Ca5(BO3)3F [Cm] / r2SCAN / lattice constant a: 8.118 Å / lattice constant b: 16.031 Å / lattice constant c: 3.531 Å / cell angle β: 100.79 degrees [experiment: a = 8.129, b = 16.051, c = 3.539 Å (diffraction structure determination, on the paper's own axes)]
KVO3 [Pbcm] / PBE0 / theoretical least direct gap: 5.59 eV [experiment: band gap = 3.1 eV (powder, 295 K, diffuse reflectance)]
orthorhombic Fe7C3 [Pnma] / vdW-DF-cx / net magnetic moment: 1.15 μB per atom
Yb [Fm-3m] / vdW-DF3-opt2 / longitudinal speed of sound: 2.03 km/s / transverse speed of sound: 1.12 km/s / Debye temperature: 101 K [experiment: Yb (fcc, Fm-3m): longitudinal speed of sound = 1820 m/s; Yb (phase not stated): Debye temperature = 120 K (calorimetric, low-temperature limit)]
NaCl-type BaTe / BLYP / lattice constant a: 7.203 Å [experiment: a = 6.99 Å (rock-salt, 298 K)]
monoclinic MgWO4 / r2SCAN+rVV10 / isotropic shear modulus: 70.6 GPa / isotropic Young's modulus: 184 GPa / isotropic Poisson's ratio: 0.302 / elastic constant C11: 237 GPa / elastic constant C12: 108 GPa / elastic constant C13: 108 GPa
BiTaO4 [Pnna], on the r2SCAN structure / PBE0 / theoretical band gap: 5.20 eV [experiment: BiTaO4 (phase not stated): band gap = 2.7 eV]
Zn3As2 [P42/nmc] / PBE0 / formation energy: -0.24 eV per atom [experiment: formation enthalpy = -136 kJ/mol]